| Formula | Symmetry | System | Method | Remark | Result | measured |
|---|---|---|---|---|---|---|
| rutile-type zirconia | P42/mnm, no. 136 | - | GW (G0W0@r2SCAN) | - | theoretical electronic band gap 5.33 eV | ZrO2 (phase not stated): band gap 5.6 eV (nominal reported gap) |
| tetragonal Al4NSb3 | I-42m, no. 121 | +4.5% uniaxial strain along [110] | r2SCAN meta-GGA | doubtful: the gap is so narrow that the bands may be crossed or inverted | theoretical lowest direct band-gap energy E_dir 0.519 eV | - |
| orthorhombic Ni-Al compound Ni5Al3 | Cmmm, no. 65 | +2% biaxial strain in the (010) plane | DFT (PBEsol) | - | average volume per atom 11.5 Å^3/atom | - |
| tetragonal Zn2MnBa2As2O2 | I4/mmm, no. 139 | - | TM | - | density of states within about 0.2 eV of the Fermi energy 0.168 states/eV per atom; DOS spin polarization near E_F -45.24 %; highest spin moment of any atom 4.267 μ_B | - |
| rhombohedral vanadium diboride (VB2) | R-3m, no. 166 | - | r2SCAN+rVV10 | - | theoretical electronic band gap 0.00 eV | VB2 (phase not stated): band gap 0 eV (metallic, no gap) |
| Sr2CaSe3 | P-3m1 | - | OFR2 | - | effective mass of electrons 0.39 m_e | - |
| tetragonal Ta-Hf-W-Mo compound TaHfW4Mo2 | P-4m2, no. 115 | - | PET-MAD-S 1.6 (machine-learned potential) | - | modulus of rigidity (Hill average) 94.59 GPa; Young's modulus (Voigt–Reuss–Hill average) 244.8 GPa; elastic stiffness coefficient c11 325.0 GPa; elastic stiffness coefficient c12 133.9 GPa; elastic stiffness coefficient c13 136.1 GPa; elastic stiffness coefficient c33 318.7 GPa | - |
| cubic Co-Au compound Co7Au | Fm-3m, no. 225 | - | MACE-MPA-0 (machine-learned potential) | - | longitudinal acoustic velocity (polycrystalline average) 5.475 km s⁻¹; polycrystalline transverse sound velocity 3.009 km s⁻¹; elastic Debye temperature θ_D 437.6 K | - |
| monoclinic TlNa2KBrCl3 | Pm, no. 6 | +3% biaxial strain in the (001) plane | HSE06 hybrid DFT | - | theoretical lowest direct band-gap energy E_dir 4.718 eV; strain energy E_s 4.449 meV/atom; average in-plane normal stress (+ tensile, − compressive) 0.799 GPa | - |
| orthorhombic Ta-Al compound Ta2Al3 | Fdd2, no. 43 | - | DFT-LDA | - | theoretical electronic band gap 0.00 eV | - |
| hexagonal silver aluminate (AgAlO2) | P63/mmc, no. 194 | +1.5% biaxial strain in the (11-20) plane | r2SCAN+D3(BJ) | - | average volume per atom 11.1 Å^3/atom | unstrained AgAlO2 (P63/mmc): volume 11.09 Å³/atom (diffraction) |
| zinc telluride (ZnTe) | - | +0.8% uniaxial strain along [111] | DFT (PBEsol) | without LO-TO splitting | highest-frequency Γ mode without LO–TO splitting 181 cm⁻¹ | unstrained ZnTe (F-43m): highest zone-centre phonon 176.8 cm⁻¹ (inelastic neutron scattering at room temperature) |
| tetragonal Ga2MgGeN4 | I-42m, no. 121 | -1% uniaxial strain along [001] | PET-OMat-S (machine-learned potential) | - | lowest zone-center optical phonon frequency (negative if imaginary) 197.0 cm⁻¹ | - |
| Rb3K2AgBiSb | R3m | - | HSE06 hybrid DFT | - | largest normal-mode wavenumber at the simulation cell's Brillouin-zone center 169.4 cm⁻¹; excess enthalpy over a mechanical mixture of R-3m Rb3K2AgSb2 and R-3m Rb3K2AgBi2 0.764 meV/atom | - |
| hexagonal magnesium sulfide (MgS) | P63/mmc, no. 194 | on the lattice of MgSe | r2SCAN meta-GGA | - | theoretical lowest direct band-gap energy E_dir 3.317 eV | - |
| Zr3SiC | Pm-3m | - | HSE06 hybrid DFT | - | lowest zone-center optical phonon frequency (negative if imaginary) -55.02 cm⁻¹ | - |
| trigonal Zn6S4SeTe | P3m1, no. 156 | - | HSE06 hybrid DFT | - | theoretical electronic band gap 1.18 eV | - |
| Ba4MgTe5 | I4/mmm | - | BLYP | doubtful: it includes the strain energy of another functional's geometry | formation energy per atom -1.62 eV/atom | - |
| monoclinic magnesium yttrium fluoride (MgY2F8) | C2/m, no. 12 | - | r2SCAN meta-GGA | without LO-TO splitting | highest-frequency Γ mode without LO–TO splitting 606 cm⁻¹ | - |
| CGe2Si5 | I-42m | +1.5% shear strain between [110] and [001] | r2SCAN meta-GGA | - | lowest zone-center optical phonon frequency (negative if imaginary) 157.9 cm⁻¹ | - |
| rhombohedral Ga5PAsSb3 | R3m, no. 160 | - | r2SCAN+D3(BJ)-ATM+SOC | - | theoretical electronic band gap 0.00 eV | - |
| TiAuAl | P-62m | - | DFT (PBEsol) | - | lowest zone-center optical phonon frequency (negative if imaginary) 66.58 cm⁻¹ | - |
| tetragonal Ge13C | I-4m2, no. 119 | +2% biaxial strain in the (001) plane, other dimensions held | DFT (PBEsol) | without LO-TO splitting | highest-frequency Γ mode without LO–TO splitting 425 cm⁻¹ | - |
| tetragonal silver mercury indium telluride (AgHg2InTe4) | I-42m, no. 121 | - | DFT-LDA | - | average volume per atom 33.2 Å^3/atom | - |
| orthorhombic CsH2SI | Pmma, no. 51 | - | PET-OMat-S (machine-learned potential) | doubtful: it relaxed to a cell whose proportions differ from the given one's by over 8% | average volume per atom 38.5 Å^3/atom | - |
| monoclinic Pb2Sb2O4IBr | Pm, no. 6 | - | AM05 | - | direction-averaged hole mass m_h (harmonic mean) 1.181 m_e; excess enthalpy over a mechanical mixture of P21/m PbSbO2I and P21/m PbSbO2Br 2.705 meV/atom | - |
| MoPt2 | Immm | -1% uniaxial strain along [010] | DFT (PBEsol) | - | lowest zone-center optical phonon frequency (negative if imaginary) 113.5 cm⁻¹ | - |
| hexagonal titanium molybdenum gallium carbide (TiMo2GaC2) | P63/mmc, no. 194 | - | r2SCAN meta-GGA | - | density of states within about 0.4 eV of the Fermi energy 0.420 states/eV per atom | - |
| cubic lanthanum copper silicide (La2CuSi) | Fm-3m, no. 225 | - | MS0 | - | formation energy per atom -0.31 eV/atom | - |
| CV2 | P-3m1 | -1.2% uniaxial strain along [11-20] | DFT (PBEsol) | without LO-TO splitting | highest-frequency Γ mode without LO–TO splitting 716 cm⁻¹ | - |
| tetragonal Hf-Pt-Cu compound Hf3PtCu2 | P4/mmm, no. 123 | - | HSE06 hybrid DFT | - | formation energy per atom -0.40 eV/atom | - |
| aluminum antimonide (AlSb) | - | +2% uniaxial strain along [110] | PBEsol+D3(BJ) | - | average volume per atom 29.0 Å^3/atom | unstrained AlSb (F-43m): volume 28.86 Å³/atom (diffraction) |